Simulation summary

- HfZr4CN4 in R3m, uniaxial strain ∥ [1-100]: +0.5%: MACE-MPA-0 (machine-learned potential) E_strained − E_unstrained 0.337 meV atom⁻¹, tension-positive uniaxial stress 1.764 GPa
- AuCu3 in I4/mmm, uniaxial strain ∥ [001]: +1.5%: PBEsol average volume per atom 12.8 Å³/atom [measured: unstrained AuCu3 (Pm-3m): volume 13.08 Å³/atom (diffraction)]
- Ag4HgGe2S7 in Cc: LDA (remark: doubtful: it includes the strain energy of another functional's geometry) formation energy from the elements -0.28 eV atom⁻¹
- C18H19Cl2FeN6O3S2 in Cc: rVV10 (remark: doubtful: the run may have ended in a false, metastable or unconverged electronic or spin state) arithmetic mean of the Voigt and Reuss shear moduli 5.62 GPa, polycrystalline Young's modulus (Hill) 15.02 GPa, largest on-site spin moment 3.638 μ_B